Computed values

DFT-PBEsol gives trigonal Ga3P2As (P3m1, trigonal) (remark: without LO-TO splitting) a top optical phonon of 366 cm⁻¹.

DFT-r2SCAN gives δ-WC a resistivity times mean free path, ρλ (along c) of 32.00 10⁻¹⁶ Ω m².

PET-OMat-S (machine-learned potential) gives cubic Ti3NbN4 (Pm-3m, cubic) a longitudinal speed of sound in a polycrystal of 8.768 km/s, a transverse speed of sound in a polycrystal of 4.926 km/s and an elastic Debye temperature of 756.7 K.

In the lab, unstrained Cd (P63/mmc) shows a volume of 21.59 Å³/atom (diffraction). RPBE+D3 gives hcp Cd (P63/mmc) (+0.75% biaxial strain in the (10-10) plane) a volume of 23.7 Å³ per atom.

DFT-PBEsol gives tetragonal ordered Ge0.5Si0.5C (P-4m2, tetragonal) a volume of 11.1 Å³ per atom.

In experiments on ZnSe (F-43m) at ambient pressure, the volume is 22.76 Å³/atom (diffraction). AM05 predicts that sphalerite ZnSe (at p = 1 GPa) has a volume of 22.1 Å³ per atom.

When Li2S (Fm-3m) is measured, the highest zone-centre phonon is 373 cm⁻¹ (powder, Raman spectroscopy). DFT-PBEsol predicts that antifluorite Li2S (remark: without LO-TO splitting) has a top optical phonon of 387 cm⁻¹.

r²SCAN+D3(BJ) gives trigonal ordered Cd0.5Mg0.5S (P3m1, trigonal) a calculated band gap of 2.53 eV.

DFT-PBEsol gives CuAl3 (Pm-3m) a density of 4.064 g/cm³, a mean distance to the nearest neighbour of 2.753 Å, a lattice constant a of 3.894 Å and a mean distance from the Cu site to its 12 nearest neighbours of 2.753 Å.

DFT (LDA) predicts that CaMgO2 (P4/mmm) has a calculated band gap of 3.23 eV.

DFT-r2SCAN predicts that antiperovskite La3InN (Pm-3m) has an energy of formation of -1.04 eV per atom.

DFT-PBEsol predicts that tetragonal CaCu2 (I4/mmm, tetragonal) has an energy of formation of 0.04 eV per atom.